We ran GAM on SrLaCu2Ge12 (space group I4/mmm) (-1% biaxial strain in the (100) plane) and found that its density of states within about 0.4 eV of the Fermi level is 0.425 states/eV per atom. We ran DFT (r2SCAN) on In2BiP (space group P-4m2) and found that its density is 6.161 g/cm³, its mean distance to the nearest neighbour is 2.686 Å, its lattice constant a is 4.458 Å, its lattice constant c is 6.370 Å and its mean distance from the P site to its 4 nearest neighbours is 2.628 Å. We ran HSE06+BSE on SrHOCl (space group P63mc) (+2.25% biaxial strain in the (11-20) plane) and found that its binding energy of the lowest direct exciton is 0.825 eV, its energy of the lowest bright exciton is 5.585 eV and its refractive index at 589 nm with excitons is 1.759. When CdSnCl6 (space group R-3) is calculated with PET-OMat-S (machine-learned potential), the bulk modulus is 19 GPa. When Ta4Ir5P5 (space group I-4) is calculated with mBJ, the theoretical smallest direct gap is 1.238 eV. When TiMo3 (space group Fm-3m) is calculated with vdW-DF3-opt2, the bulk modulus is 229 GPa. When ordered In0.4Al0.6P0.2As0.8 (space group Imm2) is calculated with vdW-DF-cx, the hole mass (harmonic mean over directions) is 0.184 m_e. We ran HSE06+D3 on C6H8B2O4 (space group P-1) (+1.2% biaxial strain in the (010) plane) and found that its mean electron mass is 1.61 m_e. We ran DFT (r2SCAN) on ZrNi2Si2 (space group I4/mmm) and found that its lattice constant a is 3.751 Å, its lattice constant c is 9.642 Å, its density is 6.484 g/cm³, its mean distance to the nearest neighbour is 2.381 Å, its shortest distance from Si to its first shell of neighbours is 2.252 Å and its longest distance from Si to its first shell of neighbours is 2.327 Å. Measurements on it find a = 3.75, c = 9.68 Å (diffraction). We ran PET-OMAD-S (machine-learned potential) on Ti3TaAl2C2 (space group P3m1) (-0.75% biaxial strain in the (10-10) plane) and found that its volume is 13.6 Å³/atom. We ran CHGNet 0.3.0 (machine-learned potential) on M-carbon (C) (space group C2/m) (remark: without LO-TO splitting) and found that its top optical phonon is 1278 cm-1. When C (diamond, Fd-3m) is measured, the highest zone-centre phonon is 1332 cm⁻¹ (single crystal, T2g, Raman). We ran LDA+U on ordered Mg0.5Zn0.5O (space group R-3m) and found that its volume is 9.2 Å³/atom. When Ba4PtNi (space group C2/m) is calculated with r2SCAN+rVV10, the volume is 43.3 Å³/atom. When Cr2Ru (space group P-3m1) is calculated with r2SCAN+SOC (remark: doubtful), the theoretical band gap is 0.00 eV. When AgCuAl2S4 (space group I-42m) (+1.5% biaxial strain in the (001) plane) is calculated with WC, the mean electron mass is 0.21 m_e. When Ru2NiSi2 (space group P3m1) is calculated with OFR2, the theoretical band gap is 0.00 eV. When NbS2 (space group P-6m2) (at 2 GPa) is calculated with rev-vdW-DF2, the volume is 19.7 Å³/atom. We ran r2SCAN+D3(BJ) on Mg3Y2LuN3O3 (space group C2/m) and found that its energy of formation is -2.39 eV/atom. We ran BEEF-vdW on MnPb3O8 (space group R-3m) (remark: doubtful: it relaxed to a cell whose proportions differ from the given one's by over 8%) and found that its theoretical band gap is 0.31 eV. When NbAu5 (space group Cmmm) (+1% biaxial strain in the (001) plane) is calculated with MS0, the volume is 17.0 Å³/atom. We ran DFT (r2SCAN) on CaMgCo4 (space group F-43m) and found that its net moment is 0.99 μB/atom. When Co4PtFe4 (space group I4/mmm) is calculated with MACE-MPA-0 (machine-learned potential), the shear modulus (Hill average) is 59.53 GPa, the Young's modulus (Hill average) is 159.9 GPa, the elastic constant C11 is 282.9 GPa, the elastic constant C12 is 67.03 GPa, the elastic constant C13 is 159.4 GPa and the elastic constant C33 is 187.4 GPa. When Sn3Ga (space group Pm-3m) is calculated with DFT (LDA) (remark: doubtful), the mean Fermi velocity is 8.780 10⁵ m/s. When Ga2CrTeO8 (space group Cmmm) (+2.4% biaxial strain in the (001) plane) is calculated with SevenNet-0 (machine-learned potential), the energy relative to the unstrained cell is 8.838 meV/atom and the mean in-plane stress, positive in tension is 5.168 GPa.